DFT results

With r2SCAN, we obtain for SnGeSi₂O₈ [Imm2, #44] (uniaxial [010] strain of +0.5%) a cell volume per atom of 9.3 Å3/atom.
Calculations on gamma′-Co₄N with r2SCAN yield a cell volume per atom of 10.2 Å3/atom.
With PBE, we obtain for Sn₂Ni₂Cu₃Ag [R3m, #160] (under 2.5 GPa pressure) a cell volume per atom of 14.5 Å3/atom.
In experiments on SnBa2O4 (I4/mmm), the volume is 16.17 Å³/atom (diffraction). With MACE-MPA-0 (machine-learned potential), we obtain for SnBa₂O₄ [I4/mmm, #139] a cell volume per atom of 17.0 Å3/atom.
Experimentally, SiO2 (P6222) has a volume of 13.23 Å³/atom (diffraction). With LDA, we obtain for beta-quartz SiO₂ a cell volume per atom of 13.4 Å3/atom.
With r2SCAN, we obtain for LaCN [C2/m, #12] a cell volume per atom of 17.2 Å3/atom.
With LDA, we obtain for Cu₂In [P6/mmm, #191] a cell volume per atom of 14.0 Å3/atom.
As measured, PbSnO3 (Fd-3m) has a volume of 15.39 Å³/atom (diffraction). With LDA, we obtain for PbSnO₃ [Amm2, #38] a cell volume per atom of 13.3 Å3/atom.
With GFN1-xTB (tight binding), we obtain for B₂NP [P-6m2, #187] (under 3 GPa pressure) a cell volume per atom of 11.9 Å3/atom.
With r2SCAN, we obtain for In₃As₂Sb [Pm, #6] a cell volume per atom of 30.7 Å3/atom.
With r2SCAN, we obtain for IrP₂ [P2₁/c, #14] a cell volume per atom of 15.3 Å3/atom.
Calculations on CuIn2 [P-3m1] (at 4 GPa) with r2SCAN yield a cell volume per atom of 19.4 Å3/atom.